Formula	Space group	Theory	Atomic volume [Å³/atom]	expt.
tetragonal barium bismuth copper oxide Ba2BiCu3O6	P4/mmm, No. 123	r2SCAN+U	15.1	-
monoclinic yttrium aluminum selenide YAlSe3	Cm, No. 8	r2SCAN+rVV10	26.1	-
tetragonal intermetallic SrMg2Cu4	I4/mcm, No. 140	DFT-r2SCAN	18.4	-
HfVRh6	P4/mmm	DFT-r2SCAN	14.2	-
orthorhombic intermetallic Mg2NiCuGa4	Amm2, No. 38	DFT-r2SCAN	15.5	-
triclinic iron aluminum silicide Fe3Al2Si3	P-1, No. 2	DFT-r2SCAN	12.0	volume = 12.54 Å³/atom (293 K, diffraction)
tetragonal strontium silver tin silicide SrAg2SnSi	I4mm, No. 107	DFT-r2SCAN	22.8	-
monoclinic intermetallic Sr8Pd2Au	C2/m, No. 12	DFT-r2SCAN	41.8	-
tetragonal ordered Hf0.5Zr1.5Zn	P4/mmm, No. 123	DFT-r2SCAN	20.0	-
orthorhombic titanium vanadium boride Ti2VB4	Immm, No. 71	DFT-r2SCAN	9.3	-
Sc3Se	I-4	DFT-r2SCAN	21.2	-
monoclinic TiOCl3	P21, No. 4	r2SCAN+rVV10	23.9	-
Sr3Rh2Ga	Pnma	DFT-r2SCAN	27.7	-
orthorhombic intermetallic Ba3Cu9Zn2	Immm, No. 71	DFT-r2SCAN	19.8	-
triclinic lithium zinc tungsten oxide Li2ZnW2O8	P-1, No. 2	DFT-r2SCAN	10.4	-
tetragonal lanthanum gold aluminum silicide LaAu4Al8Si	P4mm, No. 99	DFT-r2SCAN	18.7	-
trigonal intermetallic RuRh4Pt7	P-3m1, No. 164	DFT-r2SCAN	14.6	-
orthorhombic PaBr2Cl2	Cmmm, No. 65	r2SCAN+rVV10	32.6	-
orthorhombic intermetallic Rh3Au2In8	Cmmm, No. 65	DFT-r2SCAN	20.7	-
rhombohedral barium lanthanum manganese oxide Ba4LaMn3O12	R-3m, No. 166	r2SCAN+U	14.6	-
Ca8Rh3Au2	Cmmm	DFT-r2SCAN	26.4	-
hexagonal intermetallic BaNi3Sn2	P63/mmc, No. 194	DFT-r2SCAN	20.8	-
rhombohedral NaNi2IO6	R3, No. 146	r2SCAN+U	11.1	-
Ba2AgIn	P4/mmm	DFT-r2SCAN	36.4	-
cubic barium magnesium neptunium oxide Ba2MgNpO6	Fm-3m, No. 225	DFT-r2SCAN	14.6	-
triclinic C14H30N2O14	P-1, No. 2	r2SCAN+rVV10	7.8	-
monoclinic Pd2GeSb	P21/c, No. 14	DFT-r2SCAN	18.4	-
monoclinic Pb2(CN2)Cl2	C2/m, No. 12	DFT-r2SCAN	21.5	-
Zr6Mn2Au	Immm	DFT-r2SCAN	20.6	-
orthorhombic copper silicide CuSi	Immm, No. 71	DFT-r2SCAN	13.8	-
Li3AgU2Te6	C2/m	r2SCAN+rVV10	28.0	-
MgTcCl6	C2/m	r2SCAN+rVV10	23.2	-